Simulation summary

rhombohedral BiNbLi₂O₆ (space group R3), R3 order with 50% unlike pairs by MACE-MPA-0+D3(BJ) (machine-learned potential) → energy per atom referenced to the R3-ordered phase with 46% unlike pairs 73.72 meV atom⁻¹
hexagonal MoW₂NbSe₈ (space group P6̄m2), -1.5% biaxial strain in the (0001) plane by PBE+D3(BJ) → out-of-plane strain normal to (0001) 0.611 %
rhombohedral Ga₅P₂As₂Sb (space group R3m) by GFN1-xTB (tight binding) → bulk modulus 61 GPa
AlB2-type HfB₂ (space group P6/mmm), +1.6% uniaxial strain along [0001], other dimensions held by optB88-vdW (remark: without LO-TO splitting) → top zone-centre optical mode 791 cm⁻¹
In4SbBi3 (space group Amm2), -0.8% uniaxial strain along [010] by GGA-PBEsol → a-axis length 4.853 Å, unit-cell parameter b 9.740 Å, length of lattice vector c 9.759 Å, theoretical density 8.696 g/cc, mean nearest-neighbour (NN) spacing 3.070 Å, shortest Sb–neighbor distance in the first coordination shell 3.022 Å
cubic FeZrCaSrO₆ (space group F4̄3m) by PET-OMat-S (machine-learned potential) → volume 12.9 A^3/atom
hcp Ru (space group P63/mmc), at 4 GPa by rSCAN → D(E) averaged from about 0.2 eV below to about 0.2 eV above EF 0.776 states/eV per atom
wurtzite BAs (space group P63mc), -1% biaxial strain in the (0001) plane by GGA-PBE → out-of-plane strain normal to (0001) 0.138 %
orthorhombic NiBaF₄ (space group Cmc2₁), -0.75% uniaxial strain along [100] by PET-OMat-S (machine-learned potential) → volume 15.3 A^3/atom [expt.: unstrained NiBaF4 (Cmc21): volume 14.59 Å³/atom (296 K, diffraction)]
tetragonal Cr₆Y₃Si₂ (space group I4̄2m) by GGA-PBE → a-axis length 9.155 Å, length of lattice vector c 9.191 Å
monoclinic GaAgSSe (space group Cm), on the lattice of InGaSSe by LDA → D(E) averaged from about 0.2 eV below to about 0.2 eV above EF 0.574 states/eV per atom, average electron speed at the Fermi level 3.609 10⁵ m/s
tetragonal SiO₂ (space group I4₁/amd) by revPBE → energy per atom referenced to the P3221 structure 288.2 meV atom⁻¹
monoclinic ReW₂TaS₈ (space group P2/m) by LDA (remark: doubtful: it includes the strain energy of another functional's geometry) → ΔEf -0.77 eV atom⁻¹
Sr2BiNbO6 (space group I4/m) by GGA-PBEsol → me* 0.56 mₑ
Ti4CN3 (space group Pm-3m) by GGA-PBE (remark: doubtful: it includes the strain energy of another functional's geometry) → ΔEf -1.54 eV atom⁻¹
BiSbSe3, sheet by HSE06@PBE → calculated band gap 1.05 eV
ferroelectric NbLiO₃, +2% uniaxial strain along [11-20], other dimensions held by GGA-PBEsol → calculated band gap 3.38 eV [expt.: unstrained NbLiO3 (R3c): optical gap 3.85 eV (single crystal, congruent composition, absorption edge at 322 nm)]
tetradymite-type Sb₂SeTe₂, +2.4% uniaxial strain along [0001] by LDA (remark: without LO-TO splitting) → top zone-centre optical mode 183 cm⁻¹ [expt.: unstrained Sb2SeTe2 (rhombohedral tetradymite-type, R-3m): highest zone-centre phonon 168 cm⁻¹ (300 K, polarised micro-Raman)]
Sc2Ge2Te5 (space group P-3m1) by LDA (remark: doubtful: it includes the strain energy of another functional's geometry) → ΔEf -0.66 eV atom⁻¹
Ta2AsP (space group Imm2), +1% uniaxial strain along [010] by LDA → D(E) averaged from about 0.2 eV below to about 0.2 eV above EF 0.145 states/eV per atom
L12 InLa₃ by PBE+rVV10L → softest optical mode frequency at q = 0 (negative if unstable) 38.91 cm⁻¹
TaC (space group F-43m) by LDA (remark: without LO-TO splitting) → top zone-centre optical mode 656 cm⁻¹
tetragonal Mn₂LaNaO₆ (space group P4/mmm), +1.6% uniaxial strain along [110], other dimensions held by GGA-PBEsol (remark: not the ground state) → net magnetization 0.60 Bohr magnetons per atom
Cu2CdSnO4 (space group C2/m), +2% biaxial strain in the (001) plane by GGA-PBEsol → volume 14.2 A^3/atom